Simulation summary

Crystal, Space group, System, Theory, Remark, Result, measured
aluminum trichloride, -, nanosheet, PW91, -, valence band maximum below the vacuum level 8.00 eV, -
ordered Si0.5Ge0.5, #51, -, PBE0@PBE, -, calculated energy gap 1.52 eV, "Si0.5Ge0.5 (alloy, amorphous): optical gap 1.43 eV (film, hydrogenated a-Si,Ge:H, about 50 at.% Ge, magnetron sputtered, Tauc plot)"
CoPdCu, #164, -, DFT-PBE, doubtful: it includes the strain energy of another functional's geometry, formation energy 0.11 eV atom⁻¹, -
NaMnVF6, #102, -, HSEsol, -, largest atomic spin magnetic moment 4.635 μ_B, -
TiMo3Ge8, Pm, -3% uniaxial strain along [100], PET-OMAD-S (machine-learned potential), -, V/N 15.4 Å³ per atom, -
HfPtNi2Si4, #6, -, SevenNet-l3i5 (machine-learned potential), doubtful: it relaxed to a cell whose proportions differ from the given one's by over 8%, Voigt–Reuss–Hill shear modulus 36.21 GPa; Hill-averaged Young's modulus 100.8 GPa, -
tetragonal BaC2, I4/mmm, -, DFT-r2SCAN, -, V/N 23.4 Å³ per atom, -
lanthanum yttrium oxide, #156, -, DFT-r2SCAN, doubtful: it includes the strain energy of another functional's geometry, formation energy -3.72 eV atom⁻¹, -
Ba3BPO3, #194, -, DFT-PBEsol, -, cell length a 5.469 angstrom; c-axis lattice parameter 13.35 angstrom; ρ_calc 4.819 g/cm³; mean nearest-neighbour (NN) spacing 2.129 angstrom; d_min(Ba–first shell) 2.691 angstrom; distance from barium to the furthest atom in its first coordination sphere 2.741 angstrom, "a = 5.502, c = 13.506 Å (diffraction)"
SiC, Cm, +0.8% uniaxial strain along [010], MACE-MPA-0 (machine-learned potential), -, V/N 11.0 Å³ per atom, unstrained SiC (R3m): volume 10.36 Å³/atom (diffraction)
Ta2WS6, Cm, +2% biaxial strain in the (001) plane, PBE+D3(BJ), -, V/N 18.8 Å³ per atom, -
TiGeSi, #15, +1.5% uniaxial strain along [100], PET-OMAD-S (machine-learned potential), -, V/N 14.8 Å³ per atom, -
Ga3P2Sb, I-4m2, on the lattice of Ga3As2Sb, PET-OMat-S (machine-learned potential), -, elastic stiffness coefficient c44 42.45 GPa; ν_H 0.169; aggregate compressional wave velocity V_P 4.536 km/s; shear sound speed (polycrystalline) 2.862 km/s; θ_D^el 317.2 K, -
MgS2, #166, started as R-3m, revPBE+D4, -, lowest zone-centre optic mode frequency (negative when imaginary) 169.8 cm-1, -
Sn2GeSi, Pmm2, -, DFT-PBE, -, Voigt–Reuss–Hill shear modulus 30.68 GPa; Hill-averaged Young's modulus 76.39 GPa, -
hafnium orthosilicate, #119, -, GW (G0W0 from PBEsol), -, "calculated direct gap E_g,dir 6.234 eV", -